Simulation summary

ordered Ga0.25Al0.75N (#156), -1.6% uniaxial strain along [0001]
functional: GW (G0W0@PBE)
remark: doubtful: the step to a band edge, which was taken from another method's bands, may not hold here
calculated band gap: 4.99 eV
lab value: Ga0.25Al0.75N (alloy, wurtzite, P63mc): band gap = 5.25 eV (film, 300 K, deep-UV photoluminescence)